Calculated properties

Calculations on scheelite-type calcium molybdate (I41/a) (ε_biax = -2% in the (001) plane) with DFT-LDA yield an energy relative to the unstrained cell of 6.638 meV/atom and a mean in-plane stress, positive in tension of -4.503 GPa.
With GGA-PBEsol, we obtain for SrRu2O6 (P-31m) (-4.5% biaxial strain in the (0001) plane, other dimensions held) a lowest optical phonon at the zone centre (negative if imaginary) of 50.68 cm⁻¹.
With r²SCAN, we obtain for HfZrSi (P4/nmm) (remark: without LO-TO splitting) a highest zone-center phonon of 336 cm-1.
Calculations on HfRhP (P-62m) with r²SCAN yield a volume of 15.0 Å³/atom.
When Ni0.8Mn0.2 (alloy) is measured, the ordered moment is 0.98 μB (for Mn, 96 K, in 20 kOe field, neutron diffuse scattering). Calculations on MnNi4 (I4/m) with r²SCAN yield an elastic constant C13 of 154.9 GPa, an elastic constant C33 of 255.5 GPa, an elastic constant C44 of 134.3 GPa, a largest spin moment on one atom of 3.647 μB, a Poisson's ratio (Hill average) of 0.292 and a longitudinal speed of sound in a polycrystal of 5.966 km/s.
With PET-OMAD-S (machine-learned potential), we obtain for ZnHgSn2P3Sb (P1) a shear modulus (Hill average) of 27.15 GPa, a Young's modulus (Hill average) of 70.83 GPa, a Poisson's ratio (Hill average) of 0.304, a longitudinal speed of sound in a polycrystal of 4.062 km/s, a transverse speed of sound in a polycrystal of 2.155 km/s and an elastic Debye temperature of 243.6 K.
As measured, Rb2PtS2 (Immm) has a volume of 26.33 Å³/atom (diffraction). Calculations on Rb2PtS2 (Immm) with PET-MAD-S 1.6 (machine-learned potential) yield a volume of 26.5 Å³/atom.
With PBEsol0+SOC, we obtain for Mg2Zn2STe3 (Pmm2) a lowest optical phonon at the zone centre (negative if imaginary) of 47.39 cm⁻¹.
Calculations on Mo3SnS6Se2 (P3m1) with r²SCAN+D3(BJ) yield a lattice constant a of 3.307 Å, a lattice constant c of 24.84 Å, a density of 5.343 g/cm³ and a mean distance to the nearest neighbour of 2.469 Å.
Calculations on Zr4PdAu (P4/mmm) with SOGGA yield a formation energy of -0.46 eV/atom.
Calculations on LiHgI3 (C2/m) with GGA-PBEsol yield a hole mass (harmonic mean over directions) of 0.453 m_e, a shear modulus (Hill average) of 6.85 GPa, a Young's modulus (Hill average) of 17.99 GPa, a highest zone-centre vibration of the computed cell of 220.1 cm⁻¹, a Poisson's ratio (Hill average) of 0.312 and a longitudinal speed of sound in a polycrystal of 2.104 km/s.
Calculations on BaSr2Sc4O9 (R-3m) with TM (remark: doubtful: the cell and its end members may not have kept one structure) yield an energy of mixing from Ba3Sc4O9 and Sr3Sc4O9 in the R-3m structure of -6.891 meV/atom.
Calculations on NaScO2 (I41/amd) with GGA-PBEsol yield a lowest optical phonon at the zone centre (negative if imaginary) of 120.0 cm⁻¹, a mean lattice thermal conductivity at 300 K of 6.024 W/(m K), a lattice thermal conductivity across the c axis at 300 K of 6.832 W/(m K), a lattice thermal conductivity along the c axis at 300 K of 4.410 W/(m K) and a mean lattice thermal conductivity at 300 K with a single isotope of each element of 6.026 W/(m K).
Calculations on Mo4C3Si (Pmm2) with GGA-PBEsol yield a formation energy of -0.01 eV/atom.
Calculations on Hf2RuNi (P4/mmm) with GGA-PBEsol yield an elastic constant C13 of 136.7 GPa, an elastic constant C33 of 257.8 GPa, an elastic constant C44 of 66.10 GPa, a Drude plasma energy (mean over directions) of 5.057 eV, a Drude plasma energy (in the basal plane) of 4.664 eV and a Drude plasma energy (along c) of 5.765 eV.
With GGA-PBEsol, we obtain for ordered Si0.25Ge0.75O2 (P1) a volume of 16.0 Å³/atom.
With PET-MAD-S 1.6 (machine-learned potential), we obtain for A15 V3Si (Pm-3n) (remark: without LO-TO splitting) a highest zone-center phonon of 361 cm-1.
With GGA-PBEsol, we obtain for LaTiPt2Ga (I-4m2) a volume of 19.5 Å³/atom.
Calculations on strontium disilicide (SrSi2) (P-3m1) with PBEsol+D3(BJ) (remark: doubtful: it includes the strain energy of another functional's geometry) yield an energy relative to the I41/amd structure of 26.73 meV/atom.
Calculations on Ga3ScO6 (R-3) with MACE-MPA-0 (machine-learned potential) yield a lowest optical phonon at the zone centre (negative if imaginary) of 75.69 cm⁻¹.
Calculations on LuOF (P21/c) with r²SCAN+D4 yield a mean electronic relative permittivity of 3.145 and a long-wavelength refractive index (mean over directions) of 1.774.
Calculations on AlB3As4 (R3m) (P = 20 GPa) with GFN1-xTB (tight binding) yield a volume of 13.2 Å³/atom.
With TASK, we obtain for Ga2AlB2P5 (R3m) an electron effective mass of 0.38 m_e.
Calculations on NbPd2Al (P4/mmm) (P = 8 GPa) with HSE (remark: without LO-TO splitting) yield a highest zone-center phonon of 333 cm-1.
Calculations on Mg6La4AgAu (Fmm2) with r²SCAN yield a volume of 26.9 Å³/atom.
With SOGGA11, we obtain for Sc3FeO (Pm-3m) (-1.5% biaxial strain in the (111) plane) a volume of 16.5 Å³/atom.
Calculations on Ca4Sn2Te3Se3 (C2/m) with HSE yield a mean distance from Te to its 6 nearest neighbours of 3.141 Å and a mean distance from Se to its 6 nearest neighbours of 3.063 Å.
With r²SCAN, we obtain for Ca4SOF4 (C2/m) (remark: without LO-TO splitting) a highest zone-center phonon of 375 cm-1.
Calculations on Ga2AlNP2 (Imm2) with GGA-PBEsol (remark: without LO-TO splitting) yield a highest zone-center phonon of 526 cm-1.
With GGA-PBEsol, we obtain for MgAgAs-type TiPtGe ((001) biaxial strain, ε∥ = +1.6%, ε⊥ = 0) (remark: without LO-TO splitting) a highest zone-center phonon of 236 cm-1.
With PET-OMAD-S (machine-learned potential), we obtain for Al3PAsSb (P3m1) a volume of 23.9 Å³/atom.
With HSE, we obtain for Sc6O (P-31m) (-3% uniaxial strain along [0001]) a density of states within about 0.2 eV of the Fermi level of 1.057 states/eV per atom, an energy relative to the unstrained cell of 8.126 meV/atom and a uniaxial stress, positive in tension of -3.923 GPa.